Calculated properties

Compound	Symmetry	Case	Method	Volume [Å³/atom]	observed
C4H2N4S4	C2/c	-	PET-OMat-S+D3(BJ) (machine-learned potential)	14.4	volume 15.05 Å³/atom (291 K, diffraction)
CsUTiTe$_{5}$	Pmma	(001)-plane biaxial strain: +1.6%	PBEsol	32.7	-
FeSbP	Pmn2$_{1}$	-	SevenNet-l3i5 (machine-learned potential)	15.9	-
AlB2-type ZrB$_{2}$	-	-	HSE06	10.2	volume 10.18 Å³/atom (diffraction)
Cu$_{2}$SnTe$_{3}$	Cc	uniaxial strain ∥ [001]: -1%	r2SCAN	28.6	-
La$_{3}$YLu$_{2}$O$_{9}$	P3m1	uniaxial strain ∥ [0001]: +1.5%	r2SCAN	14.8	-
VTiSi$_{4}$	F222	(001)-plane biaxial strain: -3%	PBEsol	12.4	-
Ga$_{2}$F$_{3}$	C2/m	at p = 16 GPa	HSE06	11.9	-
Ni$_{2}$SiSe$_{4}$	Fd$\bar{3}$m	-	PBEsol	18.4	-
Pb$_{2}$O$_{3}$	P2$_{1}$/c	-	PBEsol	15.4	volume 15.28 Å³/atom (diffraction)
CdSrPBr	R3m	-	PBEsol	27.9	-
NiAg$_{4}$Al$_{5}$	P3m1	-	r2SCAN	15.6	-
NaBaVF$_{6}$	P312	-	PBEsol	16.4	-
brookite TiO2	Pbca	-	rigid-ion Morse (force field)	10.8	volume 10.72 Å³/atom (diffraction)
alpha-AgGaO$_{2}$	-	-	LDA	11.4	AgGaO2 (Pna21): volume 13.59 Å³/atom (293 K, diffraction)
CuBSSe	Cc	(100)-plane biaxial strain: +0.8%	PBEsol	15.3	-
AgCuMgSiSe4	I-4	-	optPBE-vdW	24.5	-
Zn$_{2}$OCl$_{2}$	Fddd	uniaxial strain ∥ [001]: +1.5%	r2SCAN	16.9	-
RePd5	Cmmm	+2.4% biaxial strain in the (001) plane	HSE06	14.9	-
HfTe	P4/nmm	(001)-plane biaxial strain: +1.2%	rVV10	26.3	-
HgCl$_{2}$	R$\bar{3}$m	-	rev-vdW-DF2	25.9	HgCl2 (Pnma): volume 27.37 Å³/atom (diffraction)
IrAgNi2Al4	I4mm	-	PBEsol	13.3	-
NiZn2Cu5	Pmmm	-	r2SCAN	11.8	-
LaPtIn$_{4}$Ga$_{2}$	P4/mmm	(001)-plane biaxial strain: +1.5%	r2SCAN	23.2	-
MnAu7	I4/mmm	-	SevenNet-l3i5 (machine-learned potential)	17.5	-
MgHgZn$_{2}$Te$_{4}$	Amm2	(010)-plane biaxial strain: -1%	HSE06	31.3	-
Nb2Ni	Fmmm	-	r2SCAN	15.4	-
OsCl$_{4}$	Cmmm	(001)-plane biaxial strain: -1%	BEEF-vdW	26.1	-
Sc$_{2}$MnZn	Cmmm	120° spin-spiral state	WC	16.7	-
In$_{4}$C$_{2}$SSe	I$\bar{4}$	-	PBEsol	21.0	-
InGa$_{3}$PSb$_{3}$	Pmm2	-	r2SCAN	27.9	-
Ag$_{3}$CuSe$_{2}$	R32	-	r2SCAN+SOC	21.2	-